Calculated properties

Calculations on C11H17NO9Zn [P1] with r2SCAN+rVV10 yield a volume of 9.1 Å³/atom.
With DFT (r2SCAN), we obtain for Sc4Pt2Ga5 intermetallic [P2/m, #10] a volume of 18.3 Å³/atom.
Calculations on RaCo2CmO5 [P4/mmm, #123] with r2SCAN+U yield a volume of 13.3 Å³/atom.
With DFT (r2SCAN), we obtain for SrMgPd2Al intermetallic [I-4m2, #119] a volume of 21.0 Å³/atom.
With r2SCAN+U, we obtain for the copper cobalt manganese oxide CuCoMnO4 [C2221, #20] a volume of 10.3 Å³/atom.
Calculations on MnTe2S6 [C2/m, #12] with r2SCAN+rVV10 yield a volume of 22.9 Å³/atom.
With DFT (r2SCAN), we obtain for the yttrium platinum silicide Y3Pt3Si2 [Pnma, #62] a volume of 19.8 Å³/atom.
With DFT (r2SCAN), we obtain for ScMgAl2 intermetallic [P4/mmm, #123] a volume of 18.6 Å³/atom.
Calculations on KNpF8 [P4/nmm] with DFT (r2SCAN) yield a volume of 14.6 Å³/atom.
Calculations on the titanium tin fluoride TiSnF6 [P2/c, #13] with r2SCAN+rVV10 yield a volume of 15.4 Å³/atom.
Calculations on the thallium silver uranium bromide Tl2AgUBr8 [P2/m, #10] with r2SCAN+U yield a volume of 38.8 Å³/atom.
With DFT (r2SCAN), we obtain for the strontium zinc silicide SrZn6Si2 [P4/mmm, #123] a volume of 16.9 Å³/atom.
With r2SCAN+rVV10, we obtain for Mg(IO3)Cl [Cmce] a volume of 15.2 Å³/atom.
With r2SCAN+U, we obtain for the gadolinium neptunium oxide GdNpO4 [P4/mmm, #123] a volume of 12.9 Å³/atom.
Calculations on TaNb2Rh3 intermetallic [P4/mmm, #123] with DFT (r2SCAN) yield a volume of 15.6 Å³/atom.
Calculations on LiCa3P2H [Pnma, #62] with DFT (r2SCAN) yield a volume of 19.4 Å³/atom.
Calculations on CsAgTeF6 [P1] with DFT (r2SCAN) yield a volume of 19.6 Å³/atom.
With DFT (r2SCAN), we obtain for the tantalum vanadium boride TaVB3 [Cmcm, #63] a volume of 9.1 Å³/atom.
Calculations on Sr2Ir3In5 intermetallic [Cmc21, #36] with DFT (r2SCAN) yield a volume of 22.6 Å³/atom.
Calculations on Cr12Al17 intermetallic [I-43m, #217] with DFT (r2SCAN) yield a volume of 14.8 Å³/atom.
With r2SCAN+U, we obtain for the silver copper fluoride Ag3CuF6 [P21/c, #14] a volume of 13.4 Å³/atom.
Calculations on the potassium rhodium oxide K3RhO4 [P-1, #2] with DFT (r2SCAN) yield a volume of 17.0 Å³/atom.
With r2SCAN+U, we obtain for the europium manganese oxide Eu3MnO6 [R-3, #148] a volume of 14.2 Å³/atom.
Calculations on ThPtAl4Ge2 [R-3m] with DFT (r2SCAN) yield a volume of 20.1 Å³/atom.
With r2SCAN+rVV10, we obtain for the plutonium iodide PuI3 [R-3, #148] a volume of 44.4 Å³/atom.
Calculations on the iridium silicide Ir2Si [Fm-3m, #225] with DFT (r2SCAN) yield a volume of 14.7 Å³/atom.
Calculations on C6H4N2O [P21/c, #14] with r2SCAN+rVV10 yield a volume of 10.0 Å³/atom. Experiment gives it a volume of 10.66 Å³/atom (295 K, diffraction).
With DFT (r2SCAN), we obtain for Ca2Ir2Al [Immm] a volume of 20.4 Å³/atom.
With DFT (r2SCAN), we obtain for Cs4As2O7 [C2, #5] a volume of 21.9 Å³/atom.
With r2SCAN+rVV10, we obtain for the lanthanum yttrium antimonide La3YSb3 [C2, #5] a volume of 31.1 Å³/atom.
With DFT (r2SCAN), we obtain for the cesium gadolinium yttrium oxide Cs2GdYO4 [P-3m1, #164] a volume of 18.8 Å³/atom.
Calculations on the iridium telluride IrTe2 [Pa-3, #205] with DFT (r2SCAN) yield a volume of 22.9 Å³/atom. Experiment gives IrTe2 (C2) a volume of 23.77 Å³/atom (100 K, diffraction).